{"formula": "W", "sg": "Im-3m", "case": "(111) surface, 7.3 Å film", "xc": "optB86b-vdW", "remark": "doubtful: it includes the strain energy of another functional's geometry", "surface energy per unit area [J m⁻²]": 4.11, "lab value": "W (Im-3m): mean surface energy = 2.9 J/m² (crystal-vapor)"}
{"formula": "Mo₂WS₅Se", "sg": "No. 156", "case": "Al(W) center, 1 out of 4", "xc": "optB88-vdW", "remark": "doubtful", "computed largest energy gap near the Fermi level [eV]": 0.300}
{"formula": "SnS₂(001)", "sg": "No. 227", "case": "slab thickness = 10.4 Å", "xc": "HSE06@PBE", "ionization potential (IP) [eV]": 6.59, "lab value": "SnS2 (2H polytype, hexagonal layered, P-3m1): ionisation energy = 6.44 eV (single crystal, (001) face, 300 K, XPS valence band and secondary electron cut-off)"}
{"formula": "ZrVAl₆", "sg": "No. 123", "case": "neutral Al(V) center, relative to the pure elements, supercell of 32 atoms", "xc": "MACE-MPA-0 (machine-learned potential)", "ΔEf [eV]": 0.75}